Calculated properties

Compound & Space group & System & Theory & Remark & Result & observed \\
\hline
Hf$_4$SnC$_2$Se & P$\bar{6}$m2 & - & MS1 & - & D(E) averaged from about 0.2 eV below to about 0.2 eV above E$_F$ 0.306 states/eV per atom & - \\
Nb$_4$Mn & I4/m & - & DFT-HSE06 & - & D(E) averaged from about 0.2 eV below to about 0.2 eV above E$_F$ 0.764 states/eV per atom; Voigt–Reuss–Hill shear modulus 43.68 GPa; E$_{VRH}$ 121.8 GPa; elastic stiffness coefficient c$_{11}$ 231.9 GPa; elastic stiffness coefficient c$_{12}$ 173.6 GPa; elastic stiffness coefficient c$_{13}$ 157.9 GPa & - \\
Al$_2$ZrN$_2$ & R$\bar{3}$m & same cell size and shape as Sc$_2$ZrN$_2$ & rVV10 & - & D(E) averaged from about 0.2 eV below to about 0.2 eV above E$_F$ 0.235 states/eV per atom & - \\
Pt (platinum) & P6$_3$/mmc & - & DFT-PBEsol & - & D(E) averaged from about 0.2 eV below to about 0.2 eV above E$_F$ 1.747 states/eV per atom; mean carrier speed at the Fermi energy 3.377 10⁵ m/s; isotropically averaged Drude plasma energy 6.911 eV; ħω_p,ab 7.691 eV; ω$_p$ ∥ c 5.000 eV; direction-averaged ρλ 4.514 10⁻¹⁶ Ω m² & Pt (Fm-3m): plasma energy 5.1 eV, plasma energy 5.15 eV (Drude fit by eye to infrared optical constants) \\
AgIr$_7$ & P4/mmm & biaxially strained by -1.5% in the (110) plane & DFT-r2SCAN & - & D(E) averaged from about 0.2 eV below to about 0.2 eV above E$_F$ 0.831 states/eV per atom; E(ε) − E(0) 10.98 meV/atom; average in-plane stress (tensile positive) -8.379 GPa & - \\
Fe$_3$Al$_2$Pb & P$\bar{6}$m2 & - & BEEF-vdW & - & D(E) averaged from about 0.2 eV below to about 0.2 eV above E$_F$ 0.417 states/eV per atom; spin polarisation in the vicinity of the Fermi level -20.95 %; maximum local spin moment 1.964 μB & - \\
ordered SrRu$_2$SiAs$_{0.5}$P$_{0.5}$ & Amm2 & [010] axis strained uniaxially by -2% & DFT-r2SCAN & - & D(E) averaged from about 0.2 eV below to about 0.2 eV above E$_F$ 0.448 states/eV per atom; E(ε) − E(0) 5.964 meV/atom; σ (uniaxial, tension positive) -5.049 GPa & - \\
ordered Sr$_{0.5}$Ca$_{0.5}$PdSi & P4mm & - & DFT-HSE06 & - & D(E) averaged from about 0.2 eV below to about 0.2 eV above E$_F$ 0.543 states/eV per atom; Voigt–Reuss–Hill shear modulus 32.12 GPa; E$_{VRH}$ 81.11 GPa; elastic stiffness coefficient c$_{11}$ 116.0 GPa; elastic stiffness coefficient c$_{12}$ 23.17 GPa; elastic stiffness coefficient c$_{13}$ 40.49 GPa & - \\
LiCu2Si & Fm-3m & at 15 GPa & DFT (LDA) & - & D(E) averaged from about 0.2 eV below to about 0.2 eV above E$_F$ 0.196 states/eV per atom; mean carrier speed at the Fermi energy 11.37 10⁵ m/s & - \\
Cu2GeSTe2 & Imm2 & - & DFT-r2SCAN & - & D(E) averaged from about 0.2 eV below to about 0.2 eV above E$_F$ 0.256 states/eV per atom & - \\
MgZnGe & F$\bar{4}$3m & - & GAM & - & D(E) averaged from about 0.2 eV below to about 0.2 eV above E$_F$ 0.256 states/eV per atom; mean carrier speed at the Fermi energy 9.075 10⁵ m/s; Voigt–Reuss–Hill shear modulus 17.94 GPa; E$_{VRH}$ 47.01 GPa; elastic stiffness coefficient c$_{11}$ 57.55 GPa; elastic stiffness coefficient c$_{12}$ 33.17 GPa & - \\
Ru$_2$IrNi$_2$Al$_5$ & P4mm & - & r2SCAN-L & - & D(E) averaged from about 0.2 eV below to about 0.2 eV above E$_F$ 0.412 states/eV per atom & - \\
Ir2CuAgAl4 & C222 & - & DFT (LDA) & - & D(E) averaged from about 0.2 eV below to about 0.2 eV above E$_F$ 0.083 states/eV per atom & - \\
NbS$_2$ (niobium disulphide) & R$\bar{3}$m & biaxially strained by -1% in the (0001) plane & TASK & - & D(E) averaged from about 0.2 eV below to about 0.2 eV above E$_F$ 0.552 states/eV per atom; mean carrier speed at the Fermi energy 4.781 10⁵ m/s & - \\
PdPtF$_6$ & R$\bar{3}$ & [0001] axis strained uniaxially by +1% & DFT-HSE06 & doubtful: it relaxed to a cell whose proportions differ from the given one's by over 8% & D(E) averaged from about 0.2 eV below to about 0.2 eV above E$_F$ 0.565 states/eV per atom; E(ε) − E(0) 0.146 meV/atom; σ (uniaxial, tension positive) 0.341 GPa & - \\
ordered YHfGe$_{0.5}$Si$_{0.5}$ & P4mm & - & SCAN & - & D(E) averaged from about 0.2 eV below to about 0.2 eV above E$_F$ 0.716 states/eV per atom & - \\
Sc2ZnAg & Fm-3m & - & LAK & - & D(E) averaged from about 0.2 eV below to about 0.2 eV above E$_F$ 0.716 states/eV per atom; mean carrier speed at the Fermi energy 4.925 10⁵ m/s & - \\
Sn$_3$Ge$_2$C & I$\bar{4}$m2 & uniaxial ε_[001] = +2%, ε$_⊥$ = 0 & DFT-PBEsol & - & D(E) averaged from about 0.2 eV below to about 0.2 eV above E$_F$ 0.186 states/eV per atom; E(ε) − E(0) 2.961 meV/atom; σ (uniaxial, tension positive) 1.959 GPa & - \\
Mn$_8$CN & Fm$\bar{3}$m & - & DFT-PBEsol & doubtful & D(E) averaged from about 0.2 eV below to about 0.2 eV above E$_F$ 0.955 states/eV per atom; spin polarisation in the vicinity of the Fermi level 57.92 %; Voigt–Reuss–Hill shear modulus 168.0 GPa; E$_{VRH}$ 409.3 GPa; elastic stiffness coefficient c$_{11}$ 548.9 GPa; elastic stiffness coefficient c$_{12}$ 88.26 GPa & - \\
1T-palladium diselenide & - & at a pressure of 15 GPa & HSE12s & - & D(E) averaged from about 0.2 eV below to about 0.2 eV above E$_F$ 0.304 states/eV per atom; mean carrier speed at the Fermi energy 6.386 10⁵ m/s & - \\
TiRu2 & P-6m2 & - & DFT-PBEsol & - & D(E) averaged from about 0.2 eV below to about 0.2 eV above E$_F$ 1.199 states/eV per atom; isotropically averaged Drude plasma energy 4.693 eV; ħω_p,ab 5.381 eV; ω$_p$ ∥ c 2.858 eV; direction-averaged ρλ 8.560 10⁻¹⁶ Ω m²; bulk resistivity × MFP, basal plane 7.226 10⁻¹⁶ Ω m² & - \\
ZrTa$_2$Ge$_2$Si$_4$ & C222 & - & DFT-PBEsol & - & D(E) averaged from about 0.2 eV below to about 0.2 eV above E$_F$ 0.217 states/eV per atom; Voigt–Reuss–Hill shear modulus 130.3 GPa; E$_{VRH}$ 310.8 GPa; Poisson's ratio ν$_H$ in the Hill approximation 0.193; longitudinal sound speed in the polycrystalline material 6.329 km s⁻¹; polycrystalline transverse sound velocity 3.905 km s⁻¹ & - \\
PdTe2 & P-3m1 & -2.25% uniaxial strain along [0001] & DFT-PBEsol & - & D(E) averaged from about 0.2 eV below to about 0.2 eV above E$_F$ 0.488 states/eV per atom; mean carrier speed at the Fermi energy 6.694 10⁵ m/s; E(ε) − E(0) 2.177 meV/atom; σ (uniaxial, tension positive) -1.258 GPa & - \\
ScLa2Zn3 & P4/mmm & - & DFT (LDA) & - & D(E) averaged from about 0.2 eV below to about 0.2 eV above E$_F$ 0.894 states/eV per atom & - \\
AgAl$_7$ & P$\bar{1}$ & - & SCAN & - & D(E) averaged from about 0.2 eV below to about 0.2 eV above E$_F$ 0.333 states/eV per atom & - \\
AgAuSn$_8$ & C222 & biaxially strained by +1% in the (100) plane & r2SCAN+SOC & - & D(E) averaged from about 0.2 eV below to about 0.2 eV above E$_F$ 0.426 states/eV per atom; average in-plane stress (tensile positive) 0.896 GPa & - \\
HfTi$_2$N$_2$ & Immm & - & DFT (LDA) & - & D(E) averaged from about 0.2 eV below to about 0.2 eV above E$_F$ 0.383 states/eV per atom & - \\
Al$_4$AuCu & I422 & same cell size and shape as Mg$_4$AuCu & DFT-PBEsol & doubtful & D(E) averaged from about 0.2 eV below to about 0.2 eV above E$_F$ 0.410 states/eV per atom & - \\
Ca$_2$N$_2$F & C2/c & biaxially strained by -1% in the (001) plane & DFT-PBEsol & - & D(E) averaged from about 0.2 eV below to about 0.2 eV above E$_F$ 0.279 states/eV per atom; E(ε) − E(0) 1.152 meV/atom; average in-plane stress (tensile positive) -1.280 GPa & - \\
ordered Hf$_{0.5}$Zr$_{1.5}$Pd & P4mm & - & DFT-PBEsol & - & D(E) averaged from about 0.2 eV below to about 0.2 eV above E$_F$ 0.681 states/eV per atom; Voigt–Reuss–Hill shear modulus 54.81 GPa; E$_{VRH}$ 145.3 GPa; elastic stiffness coefficient c$_{11}$ 217.5 GPa; elastic stiffness coefficient c$_{12}$ 99.36 GPa; elastic stiffness coefficient c$_{13}$ 113.8 GPa & - \\
Ag$_3$Sc$_2$Au$_2$Zn & P$\bar{4}$m2 & - & DFT-HSE06 & - & D(E) averaged from about 0.2 eV below to about 0.2 eV above E$_F$ 0.328 states/eV per atom & - \\
TaVWRu & P4mm & [110] axis strained uniaxially by -3% & WC & - & D(E) averaged from about 0.2 eV below to about 0.2 eV above E$_F$ 0.521 states/eV per atom; mean carrier speed at the Fermi energy 3.324 10⁵ m/s & - \\